Computed values

- Al4V7TiC4 (Pm, monoclinic): PET-MAD-S 1.6 (machine-learned potential) bulk modulus 162 GPa
- Ga3PdLa (I-4m2, tetragonal), (100)-oriented surface, film 8.5 angstroms in thickness: DFT (LDA) γ_surf 1.3 J/m²
- NbS2 (P63/mmc): PBE+D3(BJ) (remark: doubtful) DOS within ~0.4 eV of E_F 0.684 states/eV per atom
- Ga2InAs2Sb (P3m1, trigonal), neutral Sb_In, 24-atom supercell, elemental reference states: DFT (PBEsol) energy of formation 1.8 eV
- B-type Sc2O3, neutral V_O (site 4 of 5), simulation box of 30 atoms: DFT (PBE) mean outward NN displacement Δr around the defect 0.051 Å, maximum host-atom displacement 0.056 Å
- ZrPt2Se2S4, sheet: DFT (r2SCAN) theoretical electronic band gap 1.4 eV
- In2HgS4 thiospinel: PBE+D3(BJ) volume 23 A^3/atom; vs experiment: volume 22.57 Å³/atom (diffraction)
- InB2P3 (Imm2, orthorhombic): PBEsol+D3(BJ) DOS within ~0.2 eV of E_F 0.057 states/eV per atom